According to MVS, SnZnTe2 (P3m1) has a computed lowest direct band-gap energy E_dir of 1.036 eV.

At the M11 level, CABB double perovskite (+1.5% biaxial strain in the (001) plane, other dimensions held) shows a computed lowest direct band-gap energy E_dir of 7.866 eV. Measurements on Cs2AgBiBr6 (Fm-3m) find a smallest direct gap of 2.5 eV (film, optical absorption).

At the MN15 level, CdHg4MgTe6 (No. 156) (+1% biaxial strain in the (0001) plane) shows a computed lowest direct band-gap energy E_dir of 1.126 eV.

According to HSEsol, 1T-HfSe2 (P-3m1) (+3.6% shear strain between [1-100] and [11-20]) has a computed lowest direct band-gap energy E_dir of 1.877 eV. When unstrained HfSe2 (1T, P-3m1) is measured, the smallest direct gap is 2.02 eV (reflectivity).

According to DFT-HSE06, Ga5As4Sb (R3m) (at 6 GPa) has a computed lowest direct band-gap energy E_dir of 0.843 eV.

At the DFT-HSE06 level, antiperovskite HNa3Te shows a computed lowest direct band-gap energy E_dir of 3.739 eV.

According to mTASK, Cu3S2TaTe2 (No. 35) (at 2 GPa) has a computed lowest direct band-gap energy E_dir of 2.090 eV.

According to r2SCAN+D3(BJ), AgAu2BrSe3Te (No. 8) has a computed lowest direct band-gap energy E_dir of 1.063 eV.

According to DD-r2SCANH, pyrite-type GeN2 (at 10 GPa) has a computed lowest direct band-gap energy E_dir of 5.125 eV.

According to SCAN, hafnium disulphide (HfS2) (No. 227) has a computed lowest direct band-gap energy E_dir of 0.913 eV.

According to ωB97X, ordered ThNBr0.25Cl0.75 (No. 107) has a computed lowest direct band-gap energy E_dir of 8.798 eV.

At the MGGAC level, Hg4S3Se3Zn2 (No. 156) shows a computed lowest direct band-gap energy E_dir of 0.599 eV.